[PBEsol+U] NaBiZr2O6 [C2/m]: hole conductivity effective mass (directional harmonic mean) = 1.792 mₑ
[LDA] Nb5S8 (niobium sulfide) [C2/m, No. 12] (remark: doubtful: it includes the strain energy of another functional's geometry): ΔE_f = -1.44 eV per atom
[PBE] Mg2ZnO3 (magnesium zinc oxide) [P-3m1, No. 164]: theoretical electronic band gap = 3.14 eV
[PBEsol] ordered Si0.5Ge0.5 [P3m1, No. 156], (11-20) facet, 5.9 Å film with H-terminated surfaces: slab thickness between the outermost non-H nuclei = 3.984 Å, shortest distance between non-H atoms = 2.350 Å
[GFN1-xTB (tight binding)] TiMoS4 (titanium molybdenum sulfide) [P-6m2, No. 187], As_S center (next to 3 Mo), 1 in every 16 substituted (remark: doubtful: it relaxed to a cell whose proportions differ from the given one's by over 8%): average DOS within approximately ±0.4 eV of the Fermi level = 0.660 states/eV per atom
[PET-OMat-S (machine-learned potential)] TiS2 [P-3m1], neutral Ti vacancy, 27-atom cell, Ti-rich (remark: doubtful: it includes the strain energy of another functional's geometry): ΔE_f = 6.77 eV
[LDA] ordered Sn0.5Ge0.5O [P4/nmm, No. 129], neutral Sn_Ge center, 32-atom supercell, referenced to the pure elements (remark: doubtful: it includes the strain energy of another functional's geometry): ΔE_f = -0.47 eV
[PBEsol] SnGeSeS, freestanding sheet: theoretical electronic band gap = 0.66 eV
[PBEsol] Cd3SeTe2 [Imm2, No. 44], (100) facet, t_film = 9.0 Å: theoretical minimum direct band gap = 1.407 eV
[PBEsol] MoRu intermetallic [Pm-3m, No. 221], (110) facet, t_film = 6.6 Å: E_vac − E_F = 4.74 eV
[PW91] silicon(IV) sulfide [Pa-3, No. 205], (001) facet, t_film = 11.4 Å (remark: doubtful: the cells may differ in a second way, such as a distortion that only some of them made, so their differences needn't come from the stated change): E_vac − E_CBM = 3.58 eV
[PBEsol] Pb2ZrNbO6 (lead zirconium niobium oxide) [Fm-3m, No. 225]: average DOS within approximately ±0.4 eV of the Fermi level = 0.363 states/eV per atom, highest zone-center phonon frequency of the computed cell = 791.0 cm^-1, shear modulus (VRH average) = 53.99 GPa, Young's modulus (Voigt–Reuss–Hill average) = 147.1 GPa, ν_H = 0.362, longitudinal sound speed in the polycrystalline material = 5.510 km s⁻¹
[PBE] InGa2AlAs4 [R3m], (11-20) surface, 4.1 Å film: E_vac − E_CBM = 3.61 eV
[PBEsol+D3(BJ)] caesium magnesium chloride, (11-20)-cut slab, ~7 Å thick, indexed on the ordered crystal's axes, outermost Cl replaced by H: E_vac − E_CBM = 1.15 eV
[PBE0@PBE] Janus SnSSe [P3m1], sheet, 1 layer (remark: doubtful): E_vac − E_CBM = 4.52 eV
[HSE06@PBE] ordered W0.25Mo0.75S2 [Pmm2, No. 25], neutral v_S center (site 2 of 4), supercell of 24 atoms: theoretical largest E_g near the Fermi energy = 0.761 eV, theoretical energy separation between the highest filled and lowest empty states = 0.761 eV
[LDA] ordered KCl0.8I0.2 [C2/m, No. 12], neutral v_Cl center (site 2 of 2), supercell of 30 atoms (remark: doubtful: the moment doesn't fit the electron count, so bands are partly filled on this k-mesh): cell spin magnetic moment = 0.778 μB, largest local spin magnetic moment μ_spin = 0.104 μB
[PBEsol] ordered Ba0.5Sr0.5O [C2/m, No. 12], neutral Ba_Sr center, -3.6% biaxial strain in the (11-20) plane (cubic {110}), 36-atom supercell: theoretical largest E_g near the Fermi energy = 1.796 eV, theoretical energy separation between the highest filled and lowest empty states = 1.796 eV
[PBE0@PBE] perovskite caesium cadmium fluoride: theoretical largest E_g near the Fermi energy = 5.966 eV, theoretical energy separation between the highest filled and lowest empty states = 5.966 eV
[PBE] Fe2Co intermetallic [Fmmm, No. 69], (100) facet, t_film = 7.1 Å: E_vac − E_F = 3.90 eV
[PBEsol] GaAlPSb [R3m], (11-20) surface, 8.2 Å film: mean NN distance = 2.419 Å, distance between the top and bottom atomic planes of the slab = 7.225 Å, minimum atomic pair distance r_min = 2.333 Å
[PBE+D3] beta-SrSi2 [I41/amd], (110) surface, 4.7 Å film: E_vac − E_F = 3.10 eV
[HSE03] TaVNb2O10 (tantalum vanadium niobium oxide) [P1, No. 1]: theoretical electronic band gap = 2.73 eV
[PBE] Ta2VC3, (001) film, about 14 Å thick ({110} on the underlying cubic axes), with Hf for the outermost Ta: theoretical electronic band gap = 0.00 eV
[PBEsol] zinc aluminate [I41/amd, No. 141], Ga_Zn center, 1 in every 4 substituted: energy of substitution = 1.71 eV
[optB86b-vdW] Pb4Si4C5Ge3 [Pm]: average DOS within approximately ±0.4 eV of the Fermi level = 0.210 states/eV per atom
[PBE+D3] ordered Ge1.5Si1.5N4 [Pm, No. 6], neutral v_Si center (site 2 of 3), 42-atom supercell, referenced to the pure elements (remark: doubtful: it includes the strain energy of another functional's geometry): ΔE_f = 11.40 eV
[HSE06@PBE] B1 caesium fluoride, (110) facet, t_film = 6.3 Å: E_vac − E_VBM = 6.70 eV
[HSE06@PBE] tetragonal bismuth(III) oxybromide, freestanding sheet, 3 layers thick: E_vac − E_CBM = 4.65 eV
[r²SCAN] TaMo2Cu2Al6 intermetallic [Cm, No. 8], neutral Cu_Al center (next to 5 Al, 3 Cu, 2 Mo and 2 Ta), supercell of 33 atoms: average DOS within approximately ±0.4 eV of the Fermi level = 0.454 states/eV per atom
[PBEsol] Pb2SnSe3 (lead tin selenide) [I4/mmm, No. 139]: theoretical electronic band gap = 0.00 eV [experimental value: Pb2SnSe3 (alloy, Fm-3m): band gap 0.1 eV (film, doped, 2 K, infrared Landau-level magneto-spectroscopy)]
[PBEsol] AgSi4 (silver silicide) [Fmmm, No. 69], (100) facet, t_film = 4.9 Å: DOS at E_F = 0.224 states/eV per atom